ordered GaP0.5As0.5 (R-3m), (11-20) surface, slab thickness = 9.8 Å
functional: r²SCAN
ionization energy: 5.14 eV

Ba2CoMoO6 (Fm-3m), V substituting for Mo, 1 in 4
functional: GGA-PBEsol
substitution energy: -0.22 eV

YAgCu intermetallic (I4mm)
functional: GGA-PBEsol
remark: without LO-TO splitting
highest phonon wavenumber at q = 0 (without LO–TO splitting): 189 cm^-1

titanium nickel phosphide (TiNi4P2) (P42/mnm)
functional: r²SCAN
a: 6.778 Å
c lattice constant: 3.510 Å

SrH2S2 (P-3m1), two-dimensional crystal, 1-layer
functional: r2SCAN+D4
directionally averaged hole effective mass (harmonic mean): 0.878 m0

Ir3ZnGa2 intermetallic (P4/mmm)
functional: HSE06
DOS within ~0.4 eV of EF: 0.155 states/eV per atom

Pd2Ni2Zn3 (R-3m)
functional: GGA-PBEsol
DOS within ~0.2 eV of EF: 0.512 states/eV per atom
Hill shear modulus: 40.53 GPa
Hill-averaged Young's modulus: 112.8 GPa
stiffness matrix element C11: 284.7 GPa
stiffness matrix element C12: 133.6 GPa
stiffness matrix element C13: 109.0 GPa

sodium lithium lead antimonide (Na2Li2PbSb2) (R-3m), (10-11) surface, slab thickness = 8.4 Å
functional: PBEsol+D3(BJ)
conduction band minimum below the vacuum level: 3.28 eV

SrAg2SbAs (P4/nmm), (100) surface, slab thickness = 9.2 Å
functional: GGA-PBEsol
work function φ: 4.26 eV

Zn6SSe2Te3 (Cm), Sb substituting for Se (site 2 of 2), 1 in 4
functional: r2SCAN+D3(BJ)-ATM
remark: doubtful
total spin magnetic moment of the cell: 0.333 μB
maximum local spin moment: 0.086 μB

KNaZnO2 (C2/c)
functional: GGA-PBEsol
average volume per atom: 14.9 Å^3/atom
measured: KNaZnO2 (P21/c): volume 15.13 Å³/atom (diffraction)

platinum gallium oxide (Pt3GaO8) (R-3m), substitutional mercury on the gallium site (Hg_Ga), 1 out of 4
functional: r2SCAN+rVV10
DOS within ~0.4 eV of EF: 0.555 states/eV per atom

RuPdGa2 intermetallic (Fm-3m)
functional: GGA-PBEsol
stiffness matrix element C44: 80.18 GPa
Poisson's ratio from the Hill-averaged bulk and shear moduli: 0.363
polycrystalline longitudinal sound velocity: 5.115 km/s
transverse elastic wave velocity in the polycrystal: 2.371 km/s
Debye characteristic temperature from elastic data: 331.9 K

ScZrNi4Al2 intermetallic (P-6m2)
functional: mBEEF
DOS within ~0.4 eV of EF: 0.628 states/eV per atom

Sc2Ag3 intermetallic (I4/mmm)
functional: HSE06
DOS within ~0.4 eV of EF: 0.493 states/eV per atom

SrPd2InSn intermetallic (P4/nmm), (100) surface, slab thickness = 7.0 Å
functional: r²SCAN
DOS within ~0.2 eV of EF: 0.530 states/eV per atom